According to LDA, Hf<sub>3</sub>Ti<sub>2</sub>NbCoSb<sub>2</sub> [Amm2] has a volume per atom of 18.1 Å^3/atom. According to rVV10, Ga<sub>2</sub>TeSe<sub>4</sub> [C2/m] has a volume per atom of 27.2 Å^3/atom. At the vdW-DF3-opt1 level, TeS [C2] (remark: doubtful: it relaxed to a cell whose proportions differ from the given one's by over 8%) shows a volume per atom of 26.8 Å^3/atom. According to PET-OMAD-S (machine-learned potential), Ba<sub>2</sub>Ag<sub>3</sub>In<sub>6</sub> [P-62m] has a volume per atom of 26.9 Å^3/atom. As measured, YbVO4 (I41/amd) has a volume of 12.87 Å³/atom (diffraction). According to GGA-PBEsol, zircon-type ytterbium vanadate has a volume per atom of 12.6 Å^3/atom. According to r²SCAN, Ni<sub>3</sub>Fe<sub>2</sub>Cu<sub>3</sub> [Cmmm] has a volume per atom of 11.3 Å^3/atom. Measurements on CdSe (P63mc) find a volume of 28.05 Å³/atom (diffraction). At the Stillinger-Weber (force field) level, cadmium(II) selenide [P4<sub>2</sub>/mnm] shows a volume per atom of 30.1 Å^3/atom. At the GGA-PBEsol level, Sr<sub>2</sub>HfSnO<sub>6</sub> [I4/m] shows a volume per atom of 13.3 Å^3/atom. At the SevenNet-0 (machine-learned potential) level, BST 50/50 [P4mm] shows a volume per atom of 13.0 Å^3/atom. According to r2SCAN+D4, AgCu [P4/mmm] has a volume per atom of 14.2 Å^3/atom. According to rigid-ion Morse (force field), SrCa4MgO6 [C2/m] has a volume per atom of 13.5 Å^3/atom. In the lab, Sb2S3 (Pnma) shows a volume of 24.37 Å³/atom (diffraction). At the SevenNet-l3i5+D3(BJ) (machine-learned potential) level, antimony(III) sulfide [P2<sub>1</sub>/m] shows a volume per atom of 24.2 Å^3/atom. At the GGA-PBEsol level, Ba<sub>2</sub>La<sub>4</sub>Sb<sub>3</sub>O<sub>2</sub> [I4/mmm] shows a volume per atom of 29.5 Å^3/atom. According to GGA-PBEsol, CsTlSe<sub>2</sub> [I4/mcm] has a volume per atom of 33.2 Å^3/atom. According to PET-OMAD-S+D3(BJ) (machine-learned potential), Cu<sub>2</sub>CdSiS<sub>2</sub>Te<sub>2</sub> [Fmm2] has a volume per atom of 21.9 Å^3/atom. At the HSE level, BaInSnH [P3m1] shows a volume per atom of 26.7 Å^3/atom.